Calculated properties

crystal	symmetry	case	method	remark	phonon-limited basal-plane resistivity at 300 K [μΩ·cm]	ρph(300 K) along c [μΩ·cm]	e-ph coupling constant	mean free path of electrons at 300 K [nm]	lab value
MoP	P-6m2	-	DFT-PBEsol	-	11.42	8.341	0.268	11.23	-
h-RuZrP	-	-	DFT-PBEsol	doubtful	376.7	74.91	1.784	1.088	electron–phonon coupling constant = 0.79 (by McMillan's formula, from Tc and the specific-heat Debye temperature)
GaCdMg2Ba	I4mm	-	DFT-r2SCAN	-	34.39	19.78	0.407	7.358	-
ZrNiSn	P63mc	on the lattice of ZrPdSn	DFT-PBEsol	doubtful	36.28	84.71	0.089	20.95	-
B2 RuAl	Pm-3m	-2.4% uniaxial strain along [001]	DFT-r2SCAN	-	6.697	6.479	0.379	9.082	unstrained RuAl (Pm-3m): resistivity = 14.3 μΩ cm (polycrystal, 300 K, van der Pauw)
Zn3Ni3Ge	R-3m	-	DFT-r2SCAN	-	18.23	15.88	0.400	6.258	-
LaBa3	P-6m2	-	DFT-r2SCAN	-	121.5	129.9	0.563	2.442	-
CuAuSrSi2	I-4m2	-	DFT-r2SCAN	-	15.95	10.29	0.358	10.66	-
Cu5Rh	P4/mmm	-	DFT-r2SCAN	-	6.037	10.94	0.240	14.37	-
trigonal BaSi2	P-3m1	-1.5% biaxial strain in the (0001) plane	DFT-PBEsol	-	22.13	38.05	0.375	8.620	-
Nb3Ta2TiN6	P3m1	-	DFT-r2SCAN	-	38.63	200.6	0.396	11.51	-
VNbTa4N6	P-6	-	DFT-r2SCAN	doubtful	27.32	29.71	0.112	20.28	-
PdTiTe4	P-3m1	-	DFT-r2SCAN	-	73.37	114.3	0.328	6.457	-
PdTa2	I4/mcm	-	DFT-r2SCAN	-	94.90	44.12	0.789	2.131	-
Zn2CaSrSi2	P-3m1	-	DFT-PBEsol	doubtful	56.27	170.7	0.216	10.84	-
TiAl2	P63/mmc	on the lattice of ScAl2	DFT-PBEsol	doubtful	70.52	47.84	0.162	7.576	-
Ga3RhIr2Mg3	P-62m	-	DFT-r2SCAN	-	10.57	33.38	0.375	9.617	-
fluorite-type CoSi2	-	+1% biaxial strain in the (111) plane	DFT-r2SCAN	-	9.486	9.416	0.401	10.59	unstrained CoSi2 (Fm-3m): resistivity = 15 μΩ cm (single crystal, 298 K, high residual resistivity from defects)
LaTa2Ge2	I4/mmm	-	DFT-r2SCAN	-	11.85	49.04	0.180	14.48	-
InNi5P	P4/mmm	-	DFT-r2SCAN	-	13.48	8.705	0.091	24.57	-
LaSi2	P6/mmm	-	DFT-PBEsol	-	23.69	48.73	0.987	3.317	LaSi2 (tetragonal, I41/amd): resistivity = 236 μΩ cm
ZnAg2Sr	R3m	-	DFT-r2SCAN	-	11.56	43.47	0.454	9.013	-
NiRuSc2	P4/mmm	-	DFT-r2SCAN	-	8.362	4.911	0.114	26.31	-
BaIr2P2	I4/mmm	-	DFT-r2SCAN	-	37.28	41.21	0.602	4.216	-